1. monoclinic InAlGa₂PAs₃ in Pm, 3/3 superlattice: HSE06 atomic volume 24 Å³/atom
2. monoclinic NbCrB₃ (niobium chromium boride) in C2/m, 2/2 superlattice: r2SCAN density of states within about 0.4 eV of the Fermi energy 0.325 states/eV per atom, near-EF spin polarization 20.53 %, largest single-site spin moment (m_max) 2.147 μ_B
3. orthorhombic HfGe (hafnium germanide) in Pnma: PBEsol density of states within about 0.4 eV of the Fermi energy 0.278 states/eV per atom
4. monoclinic Zn₂Sc₄SeS in C2/m, 2/2 superlattice: r2SCAN atomic volume 19 Å³/atom
5. monoclinic Lu₂TaNbO₈ (lutetium tantalum niobium oxide) in C2, 1/1 superlattice: HSE06 theoretical band gap 5.3 eV
6. rock-salt InAs in Fm-3m: TPSS atomic volume 23 Å³/atom; vs lab value: InAs (F-43m): volume = 27.79 Å³/atom (diffraction)
7. monoclinic ScRbSeS in Pm, 3/3 superlattice: HSE06 formation energy from the elements -1.8 eV atom⁻¹
8. tetragonal Rb₂Cd₂SbBi in P4mm: PBEsol theoretical band gap 0.0 eV
9. tetragonal SmCoGe (samarium cobalt germanide) in P4/nmm: MACE-MPA-0 (machine-learned potential) formation energy from the elements -0.6 eV atom⁻¹
10. monoclinic Zn₃Cd₃SeSTe₄ in Pm, 1/1 superlattice: r2SCAN formation energy from the elements -0.6 eV atom⁻¹
11. zinc metastannate, nanosheet, bilayer, 0° twist, O atop O: HSE12s (remark: doubtful) ionization energy 6.5 eV
12. cubic PtGeSe in P2₁3: HSE06 atomic volume 18 Å³/atom; vs lab value: PtGeSe (Pca21): volume = 18.24 Å³/atom (diffraction)
13. monoclinic AuLa₂LiO₂TeS in Pm, 2/2 superlattice: r2SCAN atomic volume 20 Å³/atom
14. tetragonal SrCaPt₄Sb₄ (strontium calcium platinum antimonide) in P4/nmm, 2/2 superlattice: r2SCAN atomic volume 23 Å³/atom
15. rhombohedral ordered Ta₀.₅Nb₀.₅S₂ in R3m, 1/1 superlattice: HSE06+D3(BJ) elastic stiffness c33 81.29 GPa, elastic stiffness c44 27.00 GPa, Poisson's ratio (Voigt–Reuss–Hill average) 0.199
16. CuPtAl3 in P2/c, 2 + 2 superlattice: r2SCAN atomic volume 15 Å³/atom
17. tetragonal Au-Ga compound Au₂Ga in I4/mmm: PET-OMAD-S (machine-learned potential) (remark: doubtful: it relaxed to a cell whose proportions differ from the given one's by over 8%) atomic volume 17 Å³/atom; vs lab value: Au2Ga (Cmc21): volume = 16.81 Å³/atom (diffraction)
18. trigonal Na₂SrS₂ (sodium strontium sulfide) in P3̄m1: SOGGA atomic volume 24 Å³/atom
19. tetragonal Cu-Ru-Al compound CuRuAl₂ in P4/mmm, 3/3 superlattice: r2SCAN atomic volume 13 Å³/atom
20. AgHfZrPd in P4mm: HSE06 theoretical band gap 0.0 eV
21. rock-salt strontia in Fm3̄m: r2SCAN bulk modulus 94 GPa; vs lab value: bulk modulus = 91.2 GPa (adiabatic)
22. Ta2Zn3Pt3 in Pmm2, 1 + 1 superlattice: LDA density of states within about 0.4 eV of the Fermi energy 0.533 states/eV per atom
23. bct tin in I4/mmm: WC elastic stiffness c33 61.28 GPa, elastic stiffness c44 11.58 GPa, Poisson's ratio (Voigt–Reuss–Hill average) 0.394; vs lab value: Sn (I41/amd): Poisson's ratio = 0.36
24. orthorhombic BaSrCu₂Ge₄ (barium strontium copper germanide) in Amm2, 1/1 superlattice: PET-MAD-S 1.6 (machine-learned potential) formation energy from the elements -0.5 eV atom⁻¹
25. Ti3V3MoFe in R-3, 2 + 2 superlattice: PBEsol atomic volume 14 Å³/atom
26. ScAlTe3 in Pmm2, 2 + 2 superlattice: DD-PBE0 theoretical band gap 1.9 eV
27. monoclinic Hf₄Y₂C₃N₃ in P2/m, 1/1 superlattice: r2SCAN average distance from N to its 6 nearest neighbors 2.352 Å, average distance from C to its 6 nearest neighbors 2.351 Å
28. rock-salt VN in Fm-3m: LAK atomic volume 9 Å³/atom; vs lab value: volume = 8.77 Å³/atom (diffraction)
29. trigonal Au-Cu-Pd-In compound Au₆CuPdIn₂ in P3m1, 1/1 superlattice: r2SCAN+rVV10 (remark: doubtful: it includes the strain energy of another functional's geometry) formation energy from the elements -0.1 eV atom⁻¹
30. Ca3Zn in P4/mmm: r2SCAN density ρ 2.303 g/cm3, average distance from each atom to its closest neighbor 3.335 Å, lattice parameter along the a axis 3.776 Å, lattice parameter c 9.388 Å, average distance from Ca to its 12 nearest neighbors 3.709 Å; vs lab value: Ca3Zn (Re3B type, Cmcm): density = 2.2 g/cm³ (X-ray density, X-ray diffraction)
31. trigonal Au-In compound Au₂In₃ in P3̄m1: RPA@r2SCAN formation energy from the elements -0.2 eV atom⁻¹
32. SrNiCuAu in Pm, 1 + 1 superlattice: r2SCAN average distance from Cu to its 6 nearest neighbors 2.520 Å, average distance from Au to its 6 nearest neighbors 2.583 Å